BiSbO2Se (Cmmm) | HSE06 | computed bandgap energy 0.6 eV
MgBi2O6 (P-31m) | PBEsol (remark: doubtful: two programs disagree under PBEsol) | computed bandgap energy 0.3 eV [measured: MgBi2O6 (P42/mnm): band gap 1.8 eV (powder, optical band gap)]
K3NbO2SeS (Cm) | HSE12s | computed bandgap energy 4.0 eV
neptunium (P4/nmm), +3% (001) biaxial strain, out-of-plane dimension fixed | HSE06 | computed bandgap energy 0.0 eV [measured: unstrained Np (β, P4/nmm): band gap 0 eV (metallic, no gap)]
Sc5Ag4Zn (P4/mmm), -4.5% uniaxial strain along [110] | r2SCAN | computed bandgap energy 0.0 eV
ScAl3P4S12Se4 (P1) | rVV10 | computed bandgap energy 1.7 eV
Co2Ag3Cu3 (Amm2), [010], [001] shear strain component = +4.5% | r2SCAN | computed bandgap energy 0.0 eV
PbFe2Cl6 (P-31m) | LDA | computed bandgap energy 0.0 eV
CoRu2Ag (P4/mmm), with the lattice vectors of CoRu2Cu | PBEsol | computed bandgap energy 0.0 eV
C5H6N2O4 (P-1), at 3 GPa | HSE06+D3 | computed bandgap energy 4.8 eV
21H-SiC (P3m1), +3% biaxial strain in the (0001) plane, other dimensions held | HSE06 | computed bandgap energy 2.4 eV [measured: unstrained SiC (4H polytype, P63mc): band gap 3.26 eV]
Mg2CdZnTe4 (I-42m), +1% equibiaxial strain in (001) | M08-SO | computed bandgap energy 3.5 eV